Calculated properties

Task: estimate the LDA result for CdZnW2O8 in P2 (remark: doubtful: it includes the strain energy of another functional's geometry).
Answer: ΔE_f -2.2 eV per atom

Q: What does GGA-PBE give for Ag2Na2Cl3Br in Pmm2 (+2.4% biaxial strain in the (001) plane)?
A: The lattice constant a is 4.164 angstrom, the b-axis lattice constant is 5.928 angstrom, the length of lattice vector c is 7.811 angstrom, the mass density is 3.858 g/cm³, the average nearest-neighbor distance is 2.810 angstrom and the shortest Na–X distance (X in the first shell) is 2.787 angstrom.

Task: estimate the AM05 result for Sn3SiO8 in Pmmm (+2% biaxial strain in the (010) plane).
Answer: effective mass of electrons 0.17 m₀

Q: What does PBE+D3 give for an atomically thin sheet of CdGeCl6?
A: The electron affinity χ is 5.2 eV.

Task: estimate the GGA-PBEsol result for In2AlAs3 in I-4m2.
Answer: mass density 5.063 g/cm³, average nearest-neighbor distance 2.553 angstrom, lattice constant a 4.207 angstrom, length of lattice vector c 17.84 angstrom and ⟨d⟩ from the As site to its 4 NNs 2.578 angstrom

Task: estimate the HSE06@PBE result for a sheet of CdSn3O4 (-2% uniaxial strain in its plane, at right angles to a shortest lattice vector) (remark: doubtful).
Answer: electron affinity χ 2.6 eV

Task: estimate the HSE result for Sc2AlN3 in P-3m1 (+3% uniaxial strain along [1-100]).
Answer: theoretical band-gap energy 1.4 eV

Task: estimate the r²SCAN result for Cd3SeTe2 in P3m1 (-1% uniaxial strain along [0001]).
Answer: average volume per atom 33 Å³/atom

Q: What does r²SCAN give for InAgO in Cmme (at 15 GPa)?
A: The D(E) averaged from about 0.4 eV below to about 0.4 eV above E_F is 0.143 states/eV per atom.

Q: What does SCAN give for Al2InGaO6 in P-6m2?
A: The theoretical smallest direct gap is 2.642 eV.

Q: What does GGA-PBE give for LiAg3Rh2O6 in C2/m?
A: The average volume per atom is 13 Å³/atom.

Q: What does PET-OMat-S (machine-learned potential) give for AuTe2I in Pmma (-2.4% uniaxial strain along [010])?
A: The E_strained − E_unstrained is 4.306 meV atom⁻¹ and the σ (uniaxial, tension positive) is -1.751 GPa.

Task: estimate the GGA-PBEsol result for IrNiRuSi6 in Imm2.
Answer: D(E) averaged from about 0.2 eV below to about 0.2 eV above E_F 0.354 states/eV per atom

Task: estimate the r²SCAN result for TiWO5 in Pmn21.
Answer: average volume per atom 13 Å³/atom

In the lab, unstrained PbS0.5Se0.5 (alloy, Fm-3m) shows a band gap of 0.33 eV (300 K).
Q: What does GGA-PBE give for Pb2SSe in R-3m (+0.5% biaxial strain in the (0001) plane)?
A: The theoretical band-gap energy is 0.5 eV.

Task: estimate the HSE06@PBE result for InGaAl2N4 in Pm (+1.5% biaxial strain in the (010) plane).
Answer: theoretical band-gap energy 2.6 eV

Task: estimate the PW91 result for an atomically thin sheet of W2Te3S (+1.5% biaxial strain in its plane).
Answer: theoretical band-gap energy 1.1 eV

Q: What does rigid-ion Morse (force field) give for MgZnO2 in C2/m (-1.2% uniaxial strain along [100])?
A: The average volume per atom is 9 Å³/atom.

Q: What does PBE+D3(BJ) give for WNbO4 in P-6m2 (-3% biaxial strain in the (0001) plane)?
A: The perpendicular strain ε_⊥ along the (0001) normal is 1.254 %.

Q: What does GGA-PBE give for In4S5Se in C2 (+0.8% biaxial strain in the (010) plane)?
A: The E_strained − E_unstrained is 0.605 meV atom⁻¹ and the average in-plane stress (σ_xx + σ_yy)/2 (tensile > 0) is 0.677 GPa.

Q: What does GGA-PBEsol give for an atomically thin sheet of SnS (+1.6% uniaxial strain along a shortest lattice vector)?
A: The lowest q = 0 optical phonon frequency ν_opt (minus sign if imaginary) is 15.11 1/cm.

Task: estimate the LDA result for CdSnS2 in P4/nmm (at 2 GPa).
Answer: D(E) averaged from about 0.2 eV below to about 0.2 eV above E_F 0.177 states/eV per atom

Task: estimate the r²SCAN result for CsKOs4O12 in I-4m2.
Answer: D(E) averaged from about 0.4 eV below to about 0.4 eV above E_F 0.516 states/eV per atom

Task: estimate the MACE-MPA-0 (machine-learned potential) result for RuTiAl2 in Fm-3m.
Answer: ΔE_f -0.5 eV per atom